Ag₂CdSnS₄ (space group Pm) | r2SCAN+rVV10 | density ρ 4.90 g/cm³ | energy relative to competing phases 74 meV atom⁻¹ | cohesive energy (E_coh) 3.30 eV atom⁻¹ | electronic DOS g(E_F) 0.01 per eV per atom [expt.: Ag2CdSnS4 (orthorhombic): density 4.9521 g/cm³ (X-ray density)]
Zr₃Te₂S₄ (space group P3̄m1) | HSE06+D3 | computed band-gap energy 0.0 eV
La3YO (space group Pm-3m) | r2SCAN+rVV10 | cell volume per atom 28 A^3/atom
ZrVSi (space group I4/mmm) | DFT (r2SCAN) | density ρ 5.73 g/cm³ | energy relative to competing phases 13 meV atom⁻¹ | cohesive energy (E_coh) 5.81 eV atom⁻¹ | electronic DOS g(E_F) 0.42 per eV per atom
LiHgAsO4 (space group C2) | DFT (r2SCAN) | net magnetization 0.0 Bohr magnetons per atom
Gd₇LuMo₁₂O₄₈ (space group Cm) | hybrid DFT (HSE06) | computed band-gap energy 5.0 eV
GdCoSi (space group P4/nmm) | DFT (r2SCAN) | density ρ 7.71 g/cm³ | energy relative to competing phases -36 meV atom⁻¹ | cohesive energy (E_coh) 5.13 eV atom⁻¹ | electronic DOS g(E_F) 0.53 per eV per atom
Sr₂Au₆Si₃ (space group P6̄2m) | DFT (r2SCAN) | formation energy per atom -0.5 eV atom⁻¹
GaHf₃N₂ (space group P6₃/mmc) | DFT (r2SCAN) | elongation of the equilibrium morphology 1.34 | flatness of the Wulff polyhedron 1 | area fraction of the dominant facet family in the Wulff shape 49 % | area-weighted mean surface energy from the Wulff construction 1.88 J m-2 | nanoparticle formation energy (size 5 nm) -1.214 eV atom⁻¹ | equilibrium crystal shape (ECS) sphericity Ψ 0.93
Ni12SiAs3 (space group P4/mmm) | DFT (r2SCAN) | lowest E_f (antisite pair) -0.01 eV
cubic Cs₂AgBiBr₆ | hybrid DFT (HSE06) | computed minimum direct band gap 3.19 eV [expt.: Cs2AgBiBr6 (Fm-3m): smallest direct gap 2.5 eV (film, optical absorption)]
CaIrF₆(112̄6) slab (space group R3̄) | DFT (r2SCAN) | E_surf 0.5 J m-2
Y4Rh7Sb6 (space group Im-3m) | DFT (r2SCAN) | bulk modulus 131 GPa
BiTiRuO6 (space group P312), (11-22) surface | DFT (r2SCAN) | H₂O adsorption energy (r2SCAN) -0.96 eV | NH₃ adsorption energy (r2SCAN) -1.03 eV | r²SCAN relative adsorption energy ΔΔE_ads(H₂O − NH₃) 0.066 eV
LiMnSi₂O₆ (space group P1̄) | r2SCAN+U | cell volume per atom 11 A^3/atom
Ca₂NiB (space group P6̄m2) | DFT (r2SCAN) | net magnetization 0.0 Bohr magnetons per atom
HoIn₁₅Sb₁₆ (space group Cm) | r2SCAN+rVV10 | formation energy per atom -0.2 eV atom⁻¹
zircon-type ScVO4 (space group I41/amd), (110) surface | DFT (r2SCAN) | E_surf 0.8 J m-2
TiFeCoSi (space group F4̄3m) | DFT (r2SCAN) | density ρ 6.83 g/cm³ | energy relative to competing phases 37 meV atom⁻¹ | cohesive energy (E_coh) 5.25 eV atom⁻¹ | electronic DOS g(E_F) 0.26 per eV per atom
LiCdVO4 (space group Cmcm), (100) surface | r2SCAN+U | E_surf 0.7 J m-2
LiCu4Au3 (space group P4/mmm) | DFT (r2SCAN) | net magnetization 0.0 Bohr magnetons per atom
Mg₂AsN₃ (space group Cmc2₁) | DFT (r2SCAN) | density ρ 3.83 g/cm³ | energy relative to competing phases -139 meV atom⁻¹ | cohesive energy (E_coh) 4.10 eV atom⁻¹
Sc₃Ru₂Zn (space group P4/mmm) | DFT (r2SCAN) | bulk modulus 116 GPa
fcc Ca | DFT (r2SCAN) | elastic shear modulus 9 GPa | Young's modulus E 24 GPa [expt.: shear modulus 7.36 GPa (fcc, 298 K, annealed), Young's modulus 20 GPa (fcc)]
Mn₃Ni₁₂Sb (space group P4/mmm) | DFT (r2SCAN) | net magnetization 1.1 Bohr magnetons per atom
Pb₅Bi₃(104) slab (space group Amm2) | r2SCAN+rVV10 (remark: perhaps lowered by a distortion) | E_surf 0.5 J m-2
Zr₅N₂ (space group C2/c), H interstitial defect | DFT (r2SCAN) | binding energy of a single interstitial H atom 0.82 eV | lattice volume expansion due to a single hydrogen interstitial 0.9 Å^3 | change in total cell magnetisation on addition of one hydrogen atom 0.00 μB
Bi₄MgTe₇ (space group P3̄m1) | HSE06+D3 | formation energy per atom -0.4 eV atom⁻¹
MgHgCd₂Te₄ (space group I4̄) | r2SCAN+rVV10 | density ρ 5.81 g/cm³ | energy relative to competing phases 8 meV atom⁻¹ | cohesive energy (E_coh) 2.45 eV atom⁻¹
MgNiIr(100) slab (space group Imma) | DFT (r2SCAN) | E_surf 2.0 J m-2
La4Sb2O (space group I4/mmm) | r2SCAN+rVV10 | bulk modulus 70 GPa
ordered Hf₀.₅Ti₀.₅N (space group R3̄m) | DFT (r2SCAN) | formation energy per atom -1.9 eV atom⁻¹